InTe, two-dimensional (2D) nanosheet by SevenNet-0 (machine-learned potential) -> lowest zone-centre optic mode frequency (negative when imaginary) 21.27 1/cm
AlCoCu in Pmmm, #47 by PET-OMat-S (machine-learned potential) -> lowest zone-centre optic mode frequency (negative when imaginary) 100.7 1/cm
Hg$_5$Se$_4$Te in Imm2, #44 by Stillinger-Weber (force field) -> lowest zone-centre optic mode frequency (negative when imaginary) 35.72 1/cm
Zn2SnGeO6 in R3 by rigid-ion Morse (force field) -> lowest zone-centre optic mode frequency (negative when imaginary) 133.4 1/cm
PdCo2Pt3Ni2 in P4mm by MACE-MPA-0 (machine-learned potential) -> lowest zone-centre optic mode frequency (negative when imaginary) 55.73 1/cm
Ba$_2$O$_6$ScTa in P4/mmm, #123, -2.4% (001) biaxial strain by GGA-PBE -> lowest zone-centre optic mode frequency (negative when imaginary) 83.39 1/cm
Al$_3$N$_5$Y$_2$ in I4/mmm, #139 by MACE-MPA-0 (machine-learned potential) -> lowest zone-centre optic mode frequency (negative when imaginary) -336.0 1/cm
willemite-II N$_4$Si$_3$, 6 GPa by GGA-PBEsol -> lowest zone-centre optic mode frequency (negative when imaginary) 271.3 1/cm, average high-frequency dielectric constant 4.694 [observed: N4Si3 (P63/m) at ambient pressure: electronic permittivity = 4]
AlCSiV in R3m, #160 by PET-OMat-S (machine-learned potential) -> lowest zone-centre optic mode frequency (negative when imaginary) 173.4 1/cm
Al$_4$P$_3$Sb in P-43m, #215, +2% uniaxial deformation along [001] by GGA-PBE -> lowest zone-centre optic mode frequency (negative when imaginary) 101.7 1/cm
H$_6$Na$_2$Pt in Fm-3m, #225 by GGA-PBEsol -> lowest zone-centre optic mode frequency (negative when imaginary) 136.0 1/cm, average high-frequency dielectric constant 3.426, static refractive index n(0) averaged over directions 1.851, linear birefringence (e-ray index minus o-ray index) 0.000
Ga$_4$N in Pm-3m, #221, cell parameters taken from Ni$_4$N by GGA-PBE -> lowest zone-centre optic mode frequency (negative when imaginary) -107.4 1/cm